B6O in R-3m by r2SCAN -> calculated band gap 2.10 eV
rhombohedral NaHf2B5 in R-3m by r2SCAN -> ρ 7.88 g/cm³, E_hull (compound itself excluded from the hull) 60 meV per atom, E_coh per atom 6.36 eV/atom, D(E_F) 0.16 per eV per atom
orthorhombic Rb2SnBr4 in Cmmm by r²SCAN+rVV10 -> magnetic moment per atom 0.00 μ_B/atom
tetragonal Li2AlBS4 in I-4 by HSE06 -> magnetic moment per atom 0.00 μ_B/atom
monoclinic zirconium oxide in P2_1/c by r2SCAN -> ρ 5.78 g/cm³, E_coh per atom 7.53 eV/atom; vs experimental value: density 5.68 g/cm³ (α, monoclinic, 293 K), cohesive energy 7.562 eV per atom (monoclinic, 0 K)
cubic Ba4Ir6O19 in I23 by r2SCAN -> volume 14.5 Å3/atom
ThCu4Zn in F-43m, (100) surface by r2SCAN -> surface energy per unit area 1.65 J/m^2
Dy4IrAl in F-43m by r2SCAN -> shear modulus 33 GPa, E 87 GPa
cubic HoPd2Pb(111) slab in Fm-3m by r2SCAN -> work function 4.37 eV
orthorhombic CoNiZnGa5 in Pmn2_1 by r²SCAN+rVV10 -> shear modulus 67 GPa, E 167 GPa
kesterite Ag2ZnGeS4 in I-4 by the study of doping limits (r²SCAN, against HSE06's band edges) -> p-type Fermi level limit above E_v 0.20 eV, n-type doping limit below the conduction band minimum 0.58 eV, larger of the doping-limit offsets E_C − E_lim(n) and E_lim(p) − E_V 0.58 eV
tetragonal Sc2NiAl4Ge2 in I4/mmm by RPA on RPBE's orbitals, for r²SCAN's lowest face -> RPA surface energy 1.28 J/m^2
Sc2Pt2SnSb in P-4m2, (110) surface by r2SCAN -> surface energy per unit area 1.42 J/m^2
SrTe2O7 in Imma by r2SCAN -> ρ 5.46 g/cm³, E_hull (compound itself excluded from the hull) 25 meV per atom, E_coh per atom 4.15 eV/atom
monoclinic Cs2BaSrH6 in P2_1/c by r2SCAN -> ion-clamped dielectric constant (r²SCAN) 3.02
MgHf2Ti3N6 in C2/m, interstitial H by r2SCAN -> binding energy of a single interstitial H atom -2.00 eV, effective volume of one added hydrogen atom 4.6 Å³, net cell magnetic moment change ΔM for one added H atom 0.00 μB
trigonal CaBe2SiO5 in P31c by r2SCAN -> magnetic moment per atom 0.00 μ_B/atom
LaNiC2 in Amm2 by r2SCAN -> volume 13.9 Å3/atom
tetragonal RaNiC2 in P4/nmm by HSE06 -> calculated lowest direct bandgap 0.97 eV
MnFeCo2 in P4/mmm, (221) surface by r2SCAN -> work function 4.15 eV
cubic Ag3TaTe4(100) slab in P-43m, atoms: as cut, against: TiO2 by r²SCAN+rVV10 -> ionization potential (semilocal DFT) 4.38 eV, CBM depth below vacuum (semi-local functional) 2.96 eV, barrier for electrons from rutile TiO2 without a hybrid 2.39 eV, barrier for holes from rutile TiO2 without a hybrid -3.18 eV, limiting barrier from rutile TiO2 without a hybrid -3.18 eV
AuCu3-type ScGa3, interstitial hydrogen atom by BEEF-vdW -> binding energy of a single interstitial H atom -0.97 eV, effective volume of one added hydrogen atom 5.4 Å³, net cell magnetic moment change ΔM for one added H atom 0.00 μB
orthorhombic BiCuS in Pnma by revTPSS -> ρ 7.85 g/cm³, D(E_F) 0.34 per eV per atom
trigonal IrSbI in P-3m1 by r²SCAN+rVV10 -> shear modulus 23 GPa, E 59 GPa
ε-InSe in P-6m2, (0001) surface by band alignment in G0W0 (on r²SCAN's bands) -> quasiparticle ionisation energy (IE) from G_0W_0 6.23 eV, G0W0 electron affinity of the most stable surface 5.03 eV; vs experimental value: InSe (layered, R3m): electron affinity 4.45 eV (few layers)
rutile ZnF2 in P42/mnm by r²SCAN+rVV10 -> formation energy per atom -2.62 eV/atom; vs experimental value: formation enthalpy -764.4 kJ/mol (298 K, fluorine bomb calorimetry)
triclinic Zn2Sn3Ta2O13 in P-1 by DD-r²SCANH with spin-orbit coupling -> bandgap difference (lowest direct − fundamental, DD-r2SCANH) 0.01 eV
Zr2Ru5Ga2 in Cmcm by r2SCAN -> ρ 10.05 g/cm³, E_hull (compound itself excluded from the hull) 64 meV per atom, E_coh per atom 5.87 eV/atom, D(E_F) 0.57 per eV per atom
monoclinic LiCdZn7GaSe2S8 in P2_1 by r2SCAN -> formation energy per atom -0.96 eV/atom
PbCdI4 in Pnma, (101) surface by r²SCAN+rVV10 -> surface energy per unit area 0.20 J/m^2
tetragonal LuNpO4 in I4_1/amd by HSE06 -> calculated band gap 2.65 eV
NaMn2Si2Te6 in P-31c by r2SCAN -> shear modulus 16 GPa, E 43 GPa